First-principles data

Task: estimate the GFN1-xTB (tight binding) result for ordered Al$_{0.5}$In$_{0.5}$P in No. 115.
Answer: volume 24 Å³/atom

Experimentally, TaAl3 (I4/mmm) has a volume of 15.75 Å³/atom (293 K, diffraction).
Q: What does PBE give for D022 TaAl3 in I4/mmm?
A: The volume is 16 Å³/atom.

As measured, Mo (Im-3m) at ambient pressure has a volume of 15.58 Å³/atom (diffraction).
Q: What does MEAM (force field) give for Mo in Im-3m (at 7.5 GPa)?
A: The volume is 15 Å³/atom.

Task: estimate the PBE result for ordered GaP$_{0.5}$As$_{0.5}$ in No. 115.
Answer: volume 23 Å³/atom

As measured, unstrained CdS (P63mc) has a volume of 25.12 Å³/atom (diffraction).
Q: What does Stillinger-Weber (force field) give for wurtzite CdS (+0.5% equibiaxial strain in (0001))?
A: The volume is 25 Å³/atom.

In the lab, unstrained ZnTe (F-43m) shows a volume of 28.22 Å³/atom (diffraction).
Task: estimate the PET-MAD-S 1.6 (machine-learned potential) result for ZnTe (zinc telluride) (+1% [111] uniaxial strain).
Answer: volume 29 Å³/atom

Q: What does PBEsol give for ZrWN (zirconium tungsten nitride) in No. 129?
A: The volume is 14 Å³/atom.

Task: estimate the PBE+D3(BJ) result for ordered SrTe$_{0.5}$Se$_{0.5}$ in No. 123.
Answer: volume 33 Å³/atom

As measured, ReSTe (F-43m) has a volume of 21.19 Å³/atom (diffraction).
Q: What does LDA give for ReSTe in No. 216?
A: The volume is 21 Å³/atom.

In the lab, LaZn (Pm-3m) shows a volume of 26.37 Å³/atom (diffraction).
Q: What does r²SCAN give for LaZn intermetallic in No. 221?
A: The volume is 26 Å³/atom.

Q: What does PET-OMAD-S+D3(BJ) (machine-learned potential) give for ordered Mg$_{0.5}$Zn$_{0.5}$Te in No. 186?
A: The volume is 29 Å³/atom.

In the lab, Pt2La (Fd-3m) shows a volume of 19.43 Å³/atom (diffraction).
Task: estimate the PBEsol result for C15 Pt$_{2}$La in No. 227.
Answer: volume 19 Å³/atom

Q: What does PET-OMat-S (machine-learned potential) give for TiMoVC$_{2}$ (titanium molybdenum vanadium carbide) in No. 160?
A: The volume is 11 Å³/atom.

In the lab, GaAs (F-43m) shows a volume of 22.59 Å³/atom (diffraction).
Q: What does PBEsol give for GaAs (gallium arsenide)?
A: The volume is 23 Å³/atom.

As measured, MgSiO3 (R-3) at ambient pressure has a volume of 8.75 Å³/atom (diffraction).
Task: estimate the PBEsol result for akimotoite (MgSiO$_{3}$) (under 3 GPa).
Answer: volume 9 Å³/atom

Experimentally, unstrained IrO2 (P42/mnm) has a volume of 10.68 Å³/atom (diffraction).
Task: estimate the optB88-vdW result for rutile-type IrO$_{2}$ (-2.25% equibiaxial strain in (100)).
Answer: volume 11 Å³/atom

When YC2 (I4/mmm) is measured, the volume is 13.95 Å³/atom (diffraction).
Task: estimate the PBE result for tetragonal YC$_{2}$ in No. 139.
Answer: volume 14 Å³/atom

Experimentally, LuMg (Pm-3m) has a volume of 25.33 Å³/atom (diffraction).
Task: estimate the PBEsol result for B2 LuMg.
Answer: volume 25 Å³/atom

Task: estimate the PBEsol result for SrCd$_{2}$P$_{2}$ (strontium cadmium phosphide) in No. 164.
Answer: volume 23 Å³/atom

Q: What does PBEsol give for TaWMo$_{2}$ intermetallic in No. 216?
A: The volume is 16 Å³/atom.

In experiments on KCl (Fm-3m), the volume is 30.94 Å³/atom (diffraction).
Q: What does PBEsol give for KCl (potassium chloride)?
A: The volume is 30 Å³/atom.

Q: What does PBEsol give for ordered Mg$_{2}$Sn$_{0.75}$Si$_{0.25}$ in No. 221?
A: The volume is 24 Å³/atom.

Task: estimate the PBEsol result for L12 Ag$_{3}$Au in No. 221.
Answer: volume 17 Å³/atom

In experiments on TiIr3 (Pm-3m), the volume is 14.36 Å³/atom (diffraction).
Q: What does PET-OMAD-S (machine-learned potential) give for TiIr$_{3}$ intermetallic in No. 139?
A: The volume is 14 Å³/atom.